With DFT (r2SCAN), we obtain for iridium beryllium silicide (Ir₂BeSi) in No. 225 a mean atomic volume of 11.8 Å³ per atom.
Calculations on potassium thallium uranium oxide (KTl₃UO₅) in No. 8 with DFT (r2SCAN) yield a mean atomic volume of 19.7 Å³ per atom.
With r2SCAN+rVV10, we obtain for HfAsS₄ in No. 6 a mean atomic volume of 22.9 Å³ per atom.
With DFT (r2SCAN), we obtain for strontium disulfide in No. 140 a mean atomic volume of 24.0 Å³ per atom.
Calculations on CaOsIrSi2 in I-4m2 with DFT (r2SCAN) yield a mean atomic volume of 16.9 Å³ per atom.
With DFT (r2SCAN), we obtain for CsAgN₂O₆ in No. 12 a mean atomic volume of 15.7 Å³ per atom.
With DFT (r2SCAN), we obtain for Li2ZnSiO4 in Pmn21 a mean atomic volume of 10.1 Å³ per atom.
Calculations on WTeSe in P-3m1 with vdW-DF-cx yield a mean atomic volume of 22.4 Å³ per atom.
With DFT (r2SCAN), we obtain for Ba4Pd11Cd2 in R-3m a mean atomic volume of 21.7 Å³ per atom.
Calculations on thallium lead selenide (Tl₂PbSe₂) in No. 164 with HSE06+D3 yield a mean atomic volume of 29.8 Å³ per atom.
Calculations on HfSnO4 in P21212 with DFT (r2SCAN) yield a mean atomic volume of 12.1 Å³ per atom.
Calculations on Pa₂NiIn₄Bi₂ intermetallic in No. 139 with DFT (r2SCAN) yield a mean atomic volume of 25.3 Å³ per atom.
With DFT (r2SCAN), we obtain for sodium scandium hafnium oxide (NaScHfO₄) in No. 26 a mean atomic volume of 12.1 Å³ per atom.
Calculations on sodium indium selenide (NaInSe₂) in No. 166 with DFT (r2SCAN) yield a mean atomic volume of 24.1 Å³ per atom. Experimentally, NaInSe2 (R-3m) has a volume of 23.79 Å³/atom (diffraction).
Calculations on MgIn2S4 in Fd-3m with DFT (r2SCAN) yield a mean atomic volume of 22.5 Å³ per atom. In the lab, MgIn2S4 (Fd-3m) shows a volume of 21.80 Å³/atom (diffraction).
With DFT (r2SCAN), we obtain for rhombohedral Al4C3 in R-3m a mean atomic volume of 11.5 Å³ per atom. When it is measured, the volume is 11.42 Å³/atom (diffraction).
Calculations on rubidium germanium iodide in No. 33 with r2SCAN+rVV10 yield a mean atomic volume of 40.6 Å³ per atom. Measurements on RbGeI3 (Pm-3m) find a volume of 43.07 Å³/atom (diffraction).
With DFT (r2SCAN), we obtain for AcPt2Ge2 in I4/mmm a mean atomic volume of 20.7 Å³ per atom.
Calculations on thorium platinum germanide (ThPtGe₃) in No. 107 with r2SCAN+rVV10 yield a mean atomic volume of 19.6 Å³ per atom.
With DFT-PBE, we obtain for cesium protactinium arsenide (Cs₂Pa₆As₉) in No. 162 a mean atomic volume of 31.8 Å³ per atom.
With DFT (r2SCAN), we obtain for Lu₂Pt intermetallic in No. 164 a mean atomic volume of 27.6 Å³ per atom.
With DFT (r2SCAN), we obtain for Be₂CdSiSe₅ in No. 1 a mean atomic volume of 22.0 Å³ per atom.
With r2SCAN+rVV10, we obtain for LiSrAlF6 in P-31c a mean atomic volume of 12.5 Å³ per atom.
With DFT (r2SCAN), we obtain for uranium cobalt antimonide (U₂CoSb₄) in No. 115 a mean atomic volume of 25.1 Å³ per atom.